First-principles data

DFT-HSE06 run on phosphenic fluoride (PO2F) in No. 33 finished: computed bandgap energy = 7.68 eV
r2SCAN+U run on Mn1 O5 Ti2 in No. 9 finished: net magnetization = 0.00 μ_B/atom
Boltzmann equation in r2SCAN+U run on Cu2 In1 Mo1 O4 in No. 166, temperature: 300 (remark: without scattering by spins) finished: average κ_lat (r2SCAN+U, 300 K) = 25.0 W/m·K, κ_lat along the lowest-conductivity axis (T = 300 K, BTE, r²SCAN+U) = 22.63 W/m·K, lattice thermal conductivity anisotropy κ_max/κ_min at 300 K (r2SCAN+U, BTE) = 1.32
r2SCAN+rVV10 run on digallium pentatelluride (Ga2Te5) in No. 36 finished: bulk modulus K = 20 GPa
Meep, on r2SCAN run on Ir2 Ni1 Sr2 in No. 71 finished: 193 nm extinction ratio as a wire-grid polarizer = 11.8 dB, optical transmission through the wire-grid polarizer (WGP) at 193 nm = 24 %
DFT-HSE06 run on lithium triniobate (LiNb3O8) in No. 14 finished: computed smallest direct band-gap energy Eg,dir = 4.69 eV; vs experiment: band gap = 3.89 eV (powder, optical absorption edge)
DFT-HSE06 run on Cr2 O8 Pb1 Tl2 in No. 166 finished: computed smallest direct band-gap energy Eg,dir = 3.24 eV, computed band gap with SOC = 2.76 eV
r2SCAN, Reuss's bound at 300 K run on Al16 Sb15 Te1 in No. 217 finished: BR (300 K, r2SCAN) = 50.9 GPa
DFT-r2SCAN run on Sc2TlC in P63/mmc finished: shear modulus = 55 GPa, modulus of elasticity = 137 GPa
HSE06+D3 run on Cu1 Sc1 Te2 in No. 122 finished: electronic dielectric constant = 7.69, lowest zone-centre optical mode frequency = 40 1/cm, highest Γ-point phonon frequency including LO–TO splitting = 277 1/cm
r2SCAN, from the optical spectrum run on Sc4AsS3 in I4/mmm finished: free-carrier plasma frequency ωp = 5.44 eV
r2SCAN+rVV10 run on olivine-type Mg2SnSe4, (100) face finished: E_surf = 0.44 J m⁻²
Ziman's formula (on r2SCAN's electron-phonon coupling, with PBEsol's spin-orbit correction) run on B1 Hf4 N3 in No. 221, spin-orbit: if heavy finished: temperature coefficient of the phonon-limited resistivity at 300 K (r2SCAN, with any spin-orbit correction) = 0.426 % per K
r2SCAN+rVV10 run on Ga1 In1 in No. 123 finished: density = 7.06 g/cm^3, ΔE vs. competing phases = 100 meV atom⁻¹, atomisation energy per atom = 2.74 eV per atom, electronic density of states at the Fermi level N(EF) = 0.39 per eV per atom
DFT-HSE06 run on B1 H2 N1 O1 in No. 9 finished: computed smallest direct band-gap energy Eg,dir = 7.75 eV
DFT-HSE06 run on Hg1 Se2 Zn1 in No. 122 finished: computed smallest direct band-gap energy Eg,dir = 0.94 eV, density = 6.75 g/cm^3
DFT-PBEsol run on CuV2O6 in Pbcn finished: volume = 9.7 Å³ per atom
Boltzmann transport at a constant relaxation time (r2SCAN's bands fitted to HSE06's, with spin-orbit coupling) run on Ge1 I2 Sr2 in No. 12, temperature: 600, bands: hse06, doping: 19 finished: Seebeck coefficient at 600 K and an electron concentration of 10¹⁹ cm⁻³ in the constant relaxation time approximation = -345 uV/K, electron conductivity effective mass at 600 K and a carrier concentration of 10¹⁹ cm⁻³ = 0.33 m_0, Nv*K* (n-type, 10¹⁹ cm⁻³, 600 K) = 3.5, maximum n-type power factor at 600 K (τ = 10 fs) = 21.4 μW/(cm K²), peak thermoelectric power factor (PF) for electrons along the most favorable axis at 600 K with a constant relaxation time of 10 fs = 62.6 μW/(cm K²), n-type power factor anisotropy at 600 K (best-axis peak over worst-axis value at the same doping) = 454.0
DFT-PBEsol run on Cu1 Dy1 Ga2 Zn1 in No. 107 finished: volume = 17.0 Å³ per atom
DFT-r2SCAN run on Chevrel-phase YbMo6S8 finished: density = 6.06 g/cm^3, ΔE vs. competing phases = -27 meV atom⁻¹, atomisation energy per atom = 5.00 eV per atom, electronic density of states at the Fermi level N(EF) = 0.79 per eV per atom
AMSET without the carriers' screening of phonons (r2SCAN's bands fitted to HSE06's, with spin-orbit coupling) run on CdZnSb2 in Pca21, temperature: 600, bands: hse06, carriers: holes, doping: 19 finished: AMSET thermopower at 600 K for 10¹⁹ cm⁻³ hole doping = 246 uV/K, AMSET-calculated p-type power factor maximized over carrier concentration at 600 K = 15.0 μW/(cm K²), (S²σ)_max for hole doping along the highest-PF axis (AMSET, T = 600 K) = 21.9 μW/(cm K²), p-type power factor anisotropy at 600 K (AMSET, best-axis peak over worst-axis value at the same doping) = 2.3, p-type zT_max at 600 K for an assumed κ_lat = 0.57
DFT-r2SCAN run on Ag1 Ir1 Pb2 in No. 225 finished: formation enthalpy = 0.38 eV per atom
r2SCAN+rVV10 run on Cd1 Cs2 Te2 in No. 72 finished: volume = 44.9 Å³ per atom
r2SCAN, of the electrons alone, at long wavelengths run on Mg1 Nb2 O4 in No. 58 finished: optical birefringence = 1.372, optical refractive index = 2.880